Computed values

Task: estimate the LDA result for wurtzite SiGe in P63mc (remark: without LO-TO splitting).
Answer: highest optical phonon frequency at Γ 413 cm-1
When Si0.5Ge0.5 (diamond-type random alloy, Fd-3m) is measured, the highest zone-centre phonon is 490 cm⁻¹ (film, 300 K, Raman scattering).

Q: What does r2SCAN+D3(BJ) give for orthorhombic SiS2 in Ibam, #72 (remark: without LO-TO splitting)?
A: The highest optical phonon frequency at Γ is 626 cm-1.
In the lab, SiS2 (Ibam) shows a highest zone-centre phonon of 630 cm⁻¹ (bulk chain structure of edge-sharing tetrahedra, Raman).

Q: What does r2SCAN give for NiAl2 in P-3m1, #164 (under biaxial strain of +0.5% in the (0001) plane) (remark: without LO-TO splitting)?
A: The highest optical phonon frequency at Γ is 369 cm-1.

Q: What does PBEsol give for Mg2ZnO3 in Immm (+4.5% biaxial strain in the (001) plane) (remark: without LO-TO splitting)?
A: The highest optical phonon frequency at Γ is 464 cm-1.

Task: estimate the SevenNet-0 (machine-learned potential) result for marcasite-type RuAs2 in Pnnm, #58 (remark: without LO-TO splitting).
Answer: highest optical phonon frequency at Γ 228 cm-1

Task: estimate the LDA result for SrSn2O3 in P4/nmm, #129 (remark: without LO-TO splitting).
Answer: highest optical phonon frequency at Γ 485 cm-1

Q: What does PBEsol give for Na2TaNbO6 in Fm-3m, #225 (remark: without LO-TO splitting)?
A: The highest optical phonon frequency at Γ is 954 cm-1.

Task: estimate the PET-OMat-S (machine-learned potential) result for NbRuMo2 in Fm-3m (remark: without LO-TO splitting).
Answer: highest optical phonon frequency at Γ 206 cm-1

Q: What does PBEsol give for Co2P in Fm-3m, #225 (remark: without LO-TO splitting)?
A: The highest optical phonon frequency at Γ is 418 cm-1.

Q: What does PBE give for HfGeO4 in I41/a, #88 (+2.25% axial strain along [110] at fixed cross-section) (remark: without LO-TO splitting)?
A: The highest optical phonon frequency at Γ is 725 cm-1.

Task: estimate the PBEsol result for LaOI in P4/nmm, #129 (remark: without LO-TO splitting).
Answer: highest optical phonon frequency at Γ 458 cm-1

Q: What does PET-MAD-S 1.6 (machine-learned potential) give for Al2AsP in P21/m, #11 (remark: without LO-TO splitting)?
A: The highest optical phonon frequency at Γ is 470 cm-1.